Measurements on Ca3Co2O6 (R-3c) find a saturation moment per atom of 0.4364 μB (Ca3Co2O6-type chain structure, magnetization). According to DFT-HSE06, Ca3Co2O6 in R-3c has a net magnetic moment of 0.36 μB/atom. At the RPA@r²SCAN level, F₆Li₂Te in P312 shows an energy relative to the P-31m order with 67% unlike pairs of 69.98 meV/atom.